Computed values

Compound, Symmetry, System, Theory, Remark, Top optical phonon [cm-1], observed
NiIn4, "Pm-3m, no. 221", -, PET-OMat-S (machine-learned potential), without LO-TO splitting, 264, -
KAuSe2, "P4/mbm, no. 127", -1% biaxial strain in the (100) plane, BEEF-vdW, without LO-TO splitting, 210, unstrained KAuSe2 (P4/mbm): highest zone-centre phonon 231 cm⁻¹ (far-infrared absorption)
Pb3FeNb2O9, "P-3m1, no. 164", on the lattice of Ba3FeNb2O9, MACE-MPA-0 (machine-learned potential), without LO-TO splitting, 763, -
TaPt2, Immm, +3.6% shear strain between [100] and [010], GGA-PBEsol, without LO-TO splitting, 173, -
Rb2CsKAg4Se4, "C2/m, no. 12", on the lattice of Rb2CsKAg4Te4, HSE, without LO-TO splitting, 127, -
MgZn3Hg2S5Se, Cm, -, HSE, without LO-TO splitting, 352, -
Hg5SSeTe3, "R3m, no. 160", +2% uniaxial strain along [0001], r²SCAN, without LO-TO splitting, 236, -
K2LiIrH6, "P-3m1, no. 164", -, r²SCAN, without LO-TO splitting, 2004, -
TiCo2Sn, "Fm-3m, no. 225", on the lattice of HfCo2Sn, GGA-PBEsol, without LO-TO splitting, 193, -
TaCuAl4, "P4/mmm, no. 123", -, MACE-MPA-0 (machine-learned potential), without LO-TO splitting, 303, -
Zr2WSi6, "C222, no. 21", on the lattice of Ta2WSi6, r²SCAN, without LO-TO splitting, 453, -
Ta2TiSi3C6, "P3m1, no. 156", +1.2% shear strain between [0001] and [11-20], r²SCAN, without LO-TO splitting, 786, -
AlBN2, Pm, +2.4% biaxial strain in the (100) plane, rev-vdW-DF2, without LO-TO splitting, 1399, -
CdPtSn2O6, "Cmmm, no. 65", -0.75% uniaxial strain along [001], r²SCAN, without LO-TO splitting, 728, -
Cd4ZnS5, I-4m2, -, GGA-PBEsol, without LO-TO splitting, 300, -
K2NiF4-type Rb2ZnF4, I4/mmm, -, AM05, without LO-TO splitting, 346, -